First-principles data

## ordered CdSe0.5Te0.5 (space group #160), +1% isotropic strain within the (0001) plane
PET-OMAD-S (machine-learned potential) results
lowest zone-centre optic mode frequency (negative when imaginary): 28.83 cm⁻¹

## intermetallic Zr2Ag (space group #139)
GGA-PBEsol results
volume per atom: 20.6 Å^3/atom
expt.: volume = 21.08 Å³/atom (diffraction)

## ordered Mg0.75Cd0.125Zn0.125Se (space group #65)
revPBE+D3 results
enthalpy of formation: -1.21 eV/atom

## ordered Mg0.5Zn0.5Se (space group #166)
vdW-DF-C09 results
volume per atom: 19.5 Å^3/atom

## intermetallic Co3V4Sn4 (space group #156)
SevenNet-0 (machine-learned potential) results
enthalpy of formation: -0.02 eV/atom

## 4H-SiC (space group P63mc), +2% uniaxial strain along [11-20]
RPBE+D3 results
elastic strain energy: 5.828 meV per atom
uniaxial stress (tension positive): 8.908 GPa

## indium gallium arsenide (InGa2As3) (space group #156)
r2SCAN meta-GGA results
lowest zone-centre optic mode frequency (negative when imaginary): 46.34 cm⁻¹

## zinc bismuth niobium nitride (Zn2BiNbN4) (space group #6), -0.75% isotropic strain within the (010) plane
GGA-PBEsol results
computed lowest direct bandgap: 1.090 eV

## ordered W0.5Mo0.5SSe (space group #187), uniaxial strain ∥ [1-100]: -0.5%
DFT-LDA results
remark: doubtful
electron effective mass: 0.62 mₑ

## potassium mercury arsenide (K4HgAs2) (space group #166)
PET-MAD-S 1.6 (machine-learned potential) results
VRH shear modulus G: 6.70 GPa
isotropic Young's modulus in the Voigt–Reuss–Hill (VRH) scheme: 17.65 GPa
single-crystal elastic constant C11: 26.62 GPa
single-crystal elastic constant C12: 10.34 GPa
single-crystal elastic constant C13: 7.97 GPa
single-crystal elastic constant C33: 39.92 GPa

## ordered Sn0.125Si0.375Ge0.5 (space group #115), uniaxial strain ∥ [001]: -1.6%
GGA-PBE results
lowest zone-centre optic mode frequency (negative when imaginary): 54.56 cm⁻¹

## potassium tantalum oxide (KTaO3) (space group #160)
GGA-PBEsol results
enthalpy of formation: -2.76 eV/atom
expt.: KTaO3 (perovskite, Pm-3m): formation enthalpy = -1408 kJ/mol (powder, calorimetry)

## GeBiSbTe4 (space group #12), +1% isotropic strain within the (001) plane
GGA-PBE results
length of lattice vector a: 27.17 Å
cell length b: 4.388 Å
lattice constant c: 7.480 Å
D_calc: 6.830 g/cm3
average nearest-neighbor distance: 2.989 Å
shortest Bi–neighbor distance in the first coordination shell: 3.099 Å

## platinum ruthenium nickel silicide (PtRuNi2Si4) (space group #6)
DFT-LDA results
enthalpy of formation: -0.64 eV/atom

## ordered GeS0.125Se0.375Te0.5 (space group #6), uniaxial strain ∥ [010]: +1.6%
rev-vdW-DF2 results
length of lattice vector a: 8.648 Å
cell length b: 4.119 Å
lattice constant c: 11.63 Å
D_calc: 5.455 g/cm3
average nearest-neighbor distance: 2.629 Å
shortest S–neighbor distance in the first coordination shell: 2.413 Å

## ordered Hf0.5Zr0.5Se2 (space group #7)
HSE03 results
computed lowest direct bandgap: 1.239 eV